Calculated properties

With PBEsol, we obtain for the (10-10) surface of Mg10CdPb [P-62m] (4.8 Å film) a mean distance to the closest neighbouring atom of 3.084 Å, a distance between the top and bottom atomic planes of the slab of 3.178 Å and a min. internuclear distance of 3.049 Å.
Calculations on a (001)-oriented alpha-PbO2-type O2Sn surface [Pbcn] (5.3 Å thin film) with LDA yield a calculated energy band gap of 0.98 eV. In experiments on O2Sn (Pbcn), the band gap is 3.74 eV (film, optical transmission).
Calculations on a (11-20)-oriented ordered AlP0.5Sb0.5 surface [R3m] (12.4 Å thin film) with PBE0@PBE yield an electron affinity (EA) of 3.70 eV.
Calculations on rutile O2V [P42/mnm] with PET-OMat-S (machine-learned potential) (remark: doubtful: it relaxed to a cell whose proportions differ from the given one's by over 8%) yield a cell volume per atom of 10.3 Å³ per atom. Experimentally, it has a volume of 9.77 Å³/atom (diffraction).
Calculations on a neutral antimony antisite on the arsenic site in ordered InP0.5As0.25Sb0.25 [Pm] (32 atoms per supercell) with PBEsol yield a calculated E_LUMO − E_HOMO of 0.000 eV.
With PBE+D3(BJ), we obtain for an ultrathin sheet of 1T-SSeSn (3L) (remark: doubtful) a valence band maximum below the vacuum level of 5.65 eV.
With LDA, we obtain for a (10-10)-oriented CrPTi surface [P-62m] (16.6 Å thin film) (remark: doubtful) an electronic density of states near the Fermi level (within about 0.2 eV) of 0.714 states/eV per atom.
Calculations on a (001)-oriented rock salt ClLi surface (7.7 Å thin film) with PBE yield an electron affinity (EA) of 1.29 eV.
With PET-OMat-S (machine-learned potential), we obtain for the (110) surface of Co2FeAl [Fm-3m] (4.0 Å film) an E_surf of 2.23 J/m^2.
Calculations on a sheet of ZrTe2 [P-3m1] (2 layers) with LDA yield a work function φ of 5.13 eV.
With LDA, we obtain for Al2Bi2O7Rb2 [P-3m1] (remark: doubtful) a harmonic average of the effective mass of holes over crystal directions of 1.892 m_0.
With r²SCAN, we obtain for substitutional manganese on the iron site (site 1 of 2) in B4CoFe2Ni [Pm] (1 in every 8 substituted) (remark: doubtful) an electronic density of states near the Fermi level (within about 0.4 eV) of 0.447 states/eV per atom, a spin polarization near the Fermi level of -14.42 %, a cell spin magnetic moment of 9.603 μ_B and a maximum local spin moment of 1.859 μ_B.
With HSE06, we obtain for PtS8SnZr2 [C2/m] a calculated energy band gap of 1.35 eV.
Calculations on Al3Hf [C2/m] with LAK yield an electronic density of states near the Fermi level (within about 0.4 eV) of 0.246 states/eV per atom.
Calculations on the (11-20) surface of In2CuIrSn2 [R-3m] (4.5 Å film) with PBE yield a work function φ of 4.33 eV.
With PET-OMat-S (machine-learned potential), we obtain for AsCoP [P21] a bulk modulus K of 148 GPa.
Calculations on substitutional arsenic on the silicon site (next to 1 Co, 3 Si and 3 V) in Co2Si6V [P-3m1] (1 in every 24 substituted) with MACE-MPA-0 (machine-learned potential) yield a substitution energy of -0.04 eV.
Calculations on a neutral Li interstitial in WS3 [Imma] (32-atom cell) with RPBE yield an electronic density of states near the Fermi level (within about 0.4 eV) of 0.492 states/eV per atom.
With HSE06, we obtain for a (11-20)-oriented As2GaIn2Sb surface [P3m1] (8.8 Å thin film) a valence band maximum below the vacuum level of 5.20 eV.
With PBEsol, we obtain for HfTiGeSi3 [C2] an E_f of -0.57 eV atom⁻¹.
Calculations on an ultrathin sheet of PtSSe with RPBE (remark: doubtful) yield an electron affinity (EA) of 4.45 eV.
Calculations on a (010)-oriented CoTe2 surface [Pnnm] (12.4 Å thin film) with PBE (remark: doubtful: it includes the strain energy of another functional's geometry) yield an E_surf of 0.21 J/m^2.
With PET-MAD-S 1.6 (machine-learned potential), we obtain for Cu5Mg3 [Amm2] an E_f of -0.02 eV atom⁻¹.
Calculations on the (010) surface of Al5GaSb6 [Cm] (19.8 Å film) with HSE06@PBE yield an electron affinity (EA) of 3.82 eV.